{"formula": "Re2CoGa", "sg": "F-43m", "xc": "PBEsol", "elastic stiffness coefficient c12 [GPa]": 263.1, "elastic stiffness coefficient c44 [GPa]": 112.5, "max. atomic spin moment m_s [Bohr magnetons]": 1.312, "ν (Hill average)": 0.401}
{"formula": "CrCoNi2", "sg": "P4/mmm", "xc": "PBEsol", "remark": "doubtful", "elastic stiffness coefficient c12 [GPa]": 157.8, "elastic stiffness coefficient c13 [GPa]": 179.3, "elastic stiffness coefficient c33 [GPa]": 361.8, "elastic stiffness coefficient c44 [GPa]": 181.7, "max. atomic spin moment m_s [Bohr magnetons]": 1.754, "ν (Hill average)": 0.260}
{"formula": "Pt2CoAl", "sg": "P4/mmm", "xc": "PBEsol", "elastic stiffness coefficient c12 [GPa]": 192.1, "elastic stiffness coefficient c13 [GPa]": 174.0, "elastic stiffness coefficient c33 [GPa]": 316.8, "elastic stiffness coefficient c44 [GPa]": 119.4, "max. atomic spin moment m_s [Bohr magnetons]": 1.526, "ν (Hill average)": 0.305}
{"formula": "NaTiSe2", "sg": "I-4m2", "xc": "PBEsol", "elastic stiffness coefficient c12 [GPa]": 20.05, "elastic stiffness coefficient c13 [GPa]": 23.07, "elastic stiffness coefficient c33 [GPa]": 66.93, "elastic stiffness coefficient c44 [GPa]": 2.38, "max. atomic spin moment m_s [Bohr magnetons]": 0.766, "ν (Hill average)": 0.403}
{"formula": "MnCu2Ga", "sg": "Fm-3m", "xc": "PBEsol", "elastic stiffness coefficient c12 [GPa]": 140.0, "elastic stiffness coefficient c44 [GPa]": 103.5, "max. atomic spin moment m_s [Bohr magnetons]": 3.426, "ν (Hill average)": 0.382}
{"formula": "RuCo2Ga", "sg": "Fm-3m", "xc": "PBEsol", "elastic stiffness coefficient c12 [GPa]": 202.3, "elastic stiffness coefficient c44 [GPa]": 126.9, "max. atomic spin moment m_s [Bohr magnetons]": 1.491, "ν (Hill average)": 0.358}
{"formula": "quaternary Heusler CrFeCoGa", "xc": "PBEsol", "remark": "doubtful", "elastic stiffness coefficient c12 [GPa]": 160.2, "elastic stiffness coefficient c44 [GPa]": 145.0, "max. atomic spin moment m_s [Bohr magnetons]": 2.480, "ν (Hill average)": 0.293, "polycrystalline longitudinal sound velocity [km/s]": 6.067, "polycrystalline shear wave velocity [km/s]": 3.284}
{"formula": "VFeCoSn", "sg": "F-43m", "xc": "AM05", "elastic stiffness coefficient c12 [GPa]": 177.6, "elastic stiffness coefficient c44 [GPa]": 82.11, "max. atomic spin moment m_s [Bohr magnetons]": 1.025, "ν (Hill average)": 0.361, "polycrystalline longitudinal sound velocity [km/s]": 5.637, "polycrystalline shear wave velocity [km/s]": 2.629}
{"formula": "HfCo2Ag", "sg": "P4/mmm", "xc": "BEEF-vdW", "elastic stiffness coefficient c12 [GPa]": 95.04, "elastic stiffness coefficient c13 [GPa]": 127.9, "elastic stiffness coefficient c33 [GPa]": 217.4, "elastic stiffness coefficient c44 [GPa]": 109.8, "max. atomic spin moment m_s [Bohr magnetons]": 0.597, "ν (Hill average)": 0.281}
{"formula": "FeRh2In", "sg": "P4/mmm", "xc": "N12", "elastic stiffness coefficient c12 [GPa]": 187.8, "elastic stiffness coefficient c13 [GPa]": 147.9, "elastic stiffness coefficient c33 [GPa]": 252.9, "elastic stiffness coefficient c44 [GPa]": 91.42, "max. atomic spin moment m_s [Bohr magnetons]": 3.025, "ν (Hill average)": 0.367}
{"formula": "Ni3Rh", "sg": "Pm-3m", "xc": "PBEsol", "elastic stiffness coefficient c12 [GPa]": 191.6, "elastic stiffness coefficient c44 [GPa]": 147.5, "max. atomic spin moment m_s [Bohr magnetons]": 0.676, "ν (Hill average)": 0.304, "polycrystalline longitudinal sound velocity [km/s]": 6.050, "polycrystalline shear wave velocity [km/s]": 3.210}
{"formula": "CoNi3", "sg": "I4/mmm", "expt.": "CoNi3 (alloy, Fm-3m): ordered moment = 1.9 μB (for Co, neutron diffuse scattering)", "xc": "PBEsol", "elastic stiffness coefficient c12 [GPa]": 189.1, "elastic stiffness coefficient c13 [GPa]": 185.1, "elastic stiffness coefficient c33 [GPa]": 331.2, "elastic stiffness coefficient c44 [GPa]": 163.3, "max. atomic spin moment m_s [Bohr magnetons]": 1.734, "ν (Hill average)": 0.284}
{"formula": "Ba2CoSn", "sg": "R3m", "xc": "PBEsol", "elastic stiffness coefficient c12 [GPa]": 26.49, "elastic stiffness coefficient c13 [GPa]": 4.12, "elastic stiffness coefficient c33 [GPa]": 16.56, "elastic stiffness coefficient c44 [GPa]": 1.85, "max. atomic spin moment m_s [Bohr magnetons]": 0.816, "ν (Hill average)": 0.370}
{"formula": "TiFeIrZn", "sg": "F-43m", "xc": "LDA", "elastic stiffness coefficient c12 [GPa]": 200.0, "elastic stiffness coefficient c44 [GPa]": 120.3, "max. atomic spin moment m_s [Bohr magnetons]": 0.824, "ν (Hill average)": 0.336, "polycrystalline longitudinal sound velocity [km/s]": 5.455, "polycrystalline shear wave velocity [km/s]": 2.714}
{"formula": "FePtSi2", "sg": "P4/mmm", "xc": "PBEsol", "elastic stiffness coefficient c12 [GPa]": 158.8, "elastic stiffness coefficient c13 [GPa]": 189.6, "elastic stiffness coefficient c33 [GPa]": 291.5, "elastic stiffness coefficient c44 [GPa]": 63.23, "max. atomic spin moment m_s [Bohr magnetons]": 1.368, "ν (Hill average)": 0.371}
{"formula": "CoNiCu", "sg": "P3m1", "xc": "PBEsol", "elastic stiffness coefficient c12 [GPa]": 148.9, "elastic stiffness coefficient c13 [GPa]": 114.7, "elastic stiffness coefficient c33 [GPa]": 378.1, "elastic stiffness coefficient c44 [GPa]": 78.19, "max. atomic spin moment m_s [Bohr magnetons]": 1.631, "ν (Hill average)": 0.306}